First-principles data

LiGaO2(110) surface (P4/mmm, tetragonal), 4.2 Å thick by DFT-r2SCAN => calculated E_g 1.80 eV [observed: bulk LiGaO2 (Pna21): band gap 5.2 eV]
MgScGaC2 (P-4m2, tetragonal) by DFT-PBE => calculated E_g 0.21 eV
CaSb2(010) surface (P2_1/m, monoclinic), 10.7 Å thick by PBE+D3(BJ) => calculated E_g 0.00 eV [observed: bulk CaSb2 (P21/m): band gap 0 eV (a metal, no gap)]
Ge3Si (P63mc), (10-10) surface, 3.5 Å film, hydrogen-capped by DFT-PBE => calculated E_g 1.63 eV
InAlO3 (R32, rhombohedral) by HSE06@PBE => calculated E_g 3.89 eV
Bi4Sb4SeSTe10 (P1, triclinic) by GLLB-SC => calculated E_g 0.41 eV
rutile GeO2 (P4_2/mnm, tetragonal) by HSE06@PBE => calculated E_g 3.76 eV [observed: band gap 4.68 eV (rutile, 10 K, optical absorption)]
NiAl (R-3m, rhombohedral) by LDA (VWN) => calculated E_g 0.00 eV [observed: NiAl (CsCl structure, Pm-3m): band gap 0 eV (metallic, no gap)]
ZrSi3O8(010) surface (Cmmm, orthorhombic), 9.5 Å thick by HSE06@PBE => calculated E_g 4.49 eV
AlTaO4 (C2/m, monoclinic) by PBE0@PBE => calculated E_g 6.67 eV
Nb4FeSi (P4/mcc) by DFT-PBE => calculated E_g 0.00 eV
Ga2PAs(11-20) surface (P3m1, trigonal), 7.9 Å thick by HSE06@PBE => calculated E_g 2.18 eV [observed: bulk Ga2PAs (alloy, F-43m): band gap 2.0 eV (300 K)]
fluorite-type CoSi2 (Fm-3m), (111) surface, 9.2 Å film by DFT-PBE => calculated E_g 0.00 eV
SiGe2S6 (C2, monoclinic) by PBE0 => calculated E_g 3.44 eV
In5GaTe2Se4, 2D form by HSE06@PBE => calculated E_g 1.80 eV
RbNbO3 (P4mm) by optB86b-vdW => calculated E_g 1.65 eV
In4GaAs4Sb(11-20) surface (R3m, rhombohedral), 4.3 Å thick by DFT-PBEsol => calculated E_g 1.37 eV
α-GeSe (Pnma, orthorhombic) by DFT-HSE06 => calculated E_g 1.13 eV [observed: band gap 1.16 eV (orthorhombic)]
WGeSi(010) surface (Cmcm, orthorhombic), 16.1 Å thick by DFT-r2SCAN => calculated E_g 0.00 eV
HfZrS4 (C2/m, monoclinic), 2D form, 1 layer thick by HSE06@PBE => calculated E_g 2.20 eV
In5AlN6(10-10) surface (P31m, trigonal), 15.6 Å thick by DFT-PBEsol => calculated E_g 0.51 eV
CdCl2 (P-4m2, tetragonal) by GW (G₀W₀@LDA) => calculated E_g 5.15 eV [observed: CdCl2 (R-3m): band gap 6.4 eV (single crystal, near-normal-incidence reflectance)]
θ-Al2O3(100) surface (C2/m, monoclinic), 5.8 Å thick by HSE06@PBE => calculated E_g 5.91 eV [observed: bulk Al2O3 (θ, C2/m): band gap 7.4 eV]
Cu3Al2, (001) film, about 8 Å thick ({210} on the underlying cubic axes), with Sn for the outermost Al by DFT-r2SCAN => calculated E_g 0.00 eV